Computed values

Compound, Space group, System, Functional, Remark, Result, measured
ZnSnO₃, #12, +3% uniaxial strain along [001], PET-OMat-S (machine-learned potential), -, strain energy E_s 4.332 meV atom⁻¹; uniaxial tensile stress (negative in compression) 3.724 GPa, -
HfPtS2Se2, P2/m, -, rev-vdW-DF2, -, hole effective mass m_h* harmonically averaged over directions 0.525 m₀, -
NaLi₂MnF₆, #14, -, PBE+U, -, average volume per atom 11.6 Å³ per atom, -
ordered Ge₀.₃₇₅Si₀.₆₂₅, #8, at 8 GPa, GFN1-xTB (tight binding), -, average volume per atom 21.0 Å³ per atom, -
B1 SiC, -, -, rSCAN, -, calculated energy band gap 0.00 eV, SiC (phase not stated): band gap 2.9 eV
HfSiC₂, #160, +0.5% uniaxial strain along [1-100], PET-OMat-S (machine-learned potential), -, average volume per atom 13.4 Å³ per atom, -
NaBiS₂, #166, -1.6% biaxial strain in the (0001) plane, DFT-PBE, -, average volume per atom 23.9 Å³ per atom, -
Sn2HgSeTe2, P-3m1, -, PET-OMAD-S (machine-learned potential), -, lowest optical phonon frequency at Γ (imaginary shown as negative) 55.77 cm^-1, -
TaWS₄, #187, +1% biaxial strain in the (0001) plane, PBE+D3(BJ), -, a-axis lattice constant 3.259 Å; cell parameter along the c axis 12.01 Å; ρ 7.416 g/cm³; nearest-neighbor distance averaged over all atoms 2.443 Å; shortest S nearest-neighbour distance 2.429 Å; distance from sulfur to the furthest atom in its first coordination sphere 2.457 Å, -
Na6SiWO8, P2, -, PET-OMat-S (machine-learned potential), -, lowest optical phonon frequency at Γ (imaginary shown as negative) 72.23 cm^-1, -
CoPdB, Ima2, -, DFT-PBEsol, -, average volume per atom 10.0 Å³ per atom, -
ordered Ta₀.₅Nb₀.₅N, #44, -, BLYP, doubtful: it includes the strain energy of another functional's geometry, E_form -1.00 eV per atom, -
LiMnRhO₄, #74, -, DFT-PBEsol, -, hole effective mass m_h* harmonically averaged over directions 1.457 m₀; largest atomic spin magnetic moment 2.447 Bohr magnetons, -
ordered Ti₀.₅Zr₀.₅Te₂, #10, -2.4% uniaxial strain along [010], rev-vdW-DF2, -, strain energy E_s 3.617 meV atom⁻¹; uniaxial tensile stress (negative in compression) -1.757 GPa, -
Hf3ZrO8, Pmm2, "+3% uniaxial strain along [010], other dimensions held", DFT-PBE, -, nearest-neighbor distance averaged over all atoms 2.074 Å; shortest O nearest-neighbour distance 2.063 Å; distance from oxygen to the furthest atom in its first coordination sphere 2.107 Å, -
GeSi2O6, C222, -, rev-vdW-DF2, doubtful: it includes the strain energy of another functional's geometry, E_form -2.49 eV per atom, -
ScSi₃, #221, -, PET-OMat-S (machine-learned potential), -, average volume per atom 15.5 Å³ per atom, -
Ti2IrNiSi2, P21/m, "+1.5% uniaxial strain along [001], other dimensions held", DFT-PBE, "doubtful: the average over energy may be far from the value at the Fermi level itself, and can even change the other way", density of states N(E) averaged over approximately E_F ± 0.4 eV 0.682 states/eV per atom, -
Nb₂Ti₃N₅, #139, -, DFT-PBEsol, -, average volume per atom 9.8 Å³ per atom, -
Ga₆AsN₅, #157, +1.2% biaxial strain in the (0001) plane, HSE06@PBE, -, calculated energy band gap 1.96 eV, -
Fe₂AsCl, -, "isolated sheet, +0.8% uniaxial strain along a shortest lattice vector", DFT-PBEsol, doubtful, electron work function 5.27 eV, -
BaPbZr₂O₆, #25, -1.5% uniaxial strain along [001], DFT (LDA), doubtful, hole effective mass m_h* harmonically averaged over directions 1.604 m₀, -
zinc-blende AlP, #216, -, PBE+D3(BJ), -, mean electronic dielectric constant ε_∞ 8.107; long-wavelength refractive index n_∞ averaged over polarisation directions 2.847; birefringence n_∥ − n_⊥ relative to the optic axis 0.000, "electronic permittivity 7.54, refractive index 3.027 (at 506 nm, at the band gap energy)"
pyrite-type RuO₂, -, -, DFT-PBE, doubtful: it includes the strain energy of another functional's geometry, E_form -0.95 eV per atom, "RuO2 (P42/mnm): formation enthalpy -305.1 kJ/mol (298 K, Kubaschewski thermochemical tables)"
MnVAs₂, #164, on the lattice of MnVSb2, DFT-r2SCAN, -, magnetic moment 1.50 μB per atom, -
marcasite-type NiSb₂, -, +0.8% biaxial strain in the (010) plane, DFT-r2SCAN, without LO-TO splitting, highest phonon wavenumber at q = 0 (without LO–TO splitting) 237 cm^-1, -
Cs₂Ni₂As₂O₇, #44, -, PBE+U, -, magnetic moment 0.00 μB per atom, -
NiSbSe₄, #10, -, DFT-PBE, -, average volume per atom 22.7 Å³ per atom, -
Ca₂AsCl, #156, -, DFT (LDA), -, average volume per atom 28.2 Å³ per atom, -
ZnLa₂P₂Te, #187, -, DFT-PBE, -, average volume per atom 33.6 Å³ per atom, -
Na2LiTe3, Cmcm, -, DFT-PBEsol, -, E_form -0.68 eV per atom, -
FePd₃, #123, -, vdW-DF2, not the ground state, density of states N(E) averaged over approximately E_F ± 0.2 eV 0.697 states/eV per atom; average Fermi velocity 4.900 10⁵ m/s; spin polarization near the Fermi level -47.19 %; largest atomic spin magnetic moment 3.006 Bohr magnetons, "FePd3 (ordered, Pm-3m): ordered moment 3.1 μB (for Fe)"